First-principles data

In4PAs2Sb in Amm2 by PBE → V/N 30.4 Å³ per atom
Tc2ThSi2 in I4/mmm, (001)-plane biaxial strain: +0.8% by PBEsol (remark: doubtful) → strain energy per atom 0.756 meV per atom
K2SeOF4 in Cmcm by r2SCAN → mh* (harmonic average over directions) 6.440 mₑ
WMoS4, sheet, +2% uniaxial strain along a shortest lattice vector, other dimensions held by HSE06@PBE → computed bandgap 2.28 eV
Ti2SSe3, sheet, -0.75% uniaxial strain in its plane, at right angles to a shortest lattice vector by LDA → strain energy per atom 0.628 meV per atom, uniaxial stress (tension positive) -0.500 N/m
GaAl4ScN6 in P3m1 by PBEsol → E_f -1.35 eV atom⁻¹
L12 Pt3Ti by PBE → V/N 15.4 Å³ per atom [measured: volume 14.80 Å³/atom (diffraction)]
2H-tungsten diselenide by PBE+D3(BJ) → V/N 19.9 Å³ per atom [measured: volume 20.15 Å³/atom (diffraction)]